Calculated properties

compound	space group	case	experiment	method	volume [Å³ per atom]
α-Zn3P2	P42/nmc	-	volume 18.59 Å³/atom (diffraction)	r²SCAN	18.3
wurtz-kesterite Li₂ZnSnS₄	-	-	-	r²SCAN+rVV10	21.1
AgHg₂AlTe₄	I4̄2m	-	-	r²SCAN+rVV10	32.5
Cu₂MgSiTeSe₃	Cm	-	-	r²SCAN	23.2
BaYCuS₃	Cmcm	-	-	r²SCAN	23.2
akimotoite (magnesium metasilicate)	R3̄	-	volume 8.75 Å³/atom (diffraction)	r²SCAN	8.8
ScRh₇	Fm3̄m	-	-	r²SCAN	14.2
ZrTaN₂	P4/mmm	-	-	DFT-LDA	10.9
Cu₇Si	Fm3̄m	-	-	r²SCAN	11.5
CeAgZnAs₂	P3m1	-	-	r²SCAN+rVV10	22.1
Na₂CuIn₂	R3̄m	-	-	r²SCAN	21.4
Hg₄Te₃S	P4̄m2	-	-	r²SCAN+rVV10	32.3
KAg₄Te₃	P4/mmm	-	-	r²SCAN	27.7
Ta18MoGe11	P1	no spin	-	r²SCAN	16.6
Sc₃Ga₅O₁₂	Ia3̄d	-	-	r²SCAN	10.7
Pd₃Cu₂	P4/mmm	-	-	r²SCAN	13.6
Fe3Al2Ge	P-3m1	no spin	-	r²SCAN+rVV10	11.3
calcium magnesium oxide	Pnma	-	-	r²SCAN	11.8
Ba₂La₂Co₄O₁₁	Pmmm	-	-	r²SCAN+U	12.8
CoIn₂₄Si₁₁S₃₆	P1	-	-	r²SCAN+rVV10	24.9
HfTa2N	P4/nmm	-	-	r²SCAN	15.1
Be₃₆(CPN)(CN₂)₃₅	Fmm2	-	-	r²SCAN	9.6
Sr2H3I	P-3m1	-	-	r²SCAN	19.9
BaCaCu	Cmcm	-	-	r²SCAN+rVV10	35.9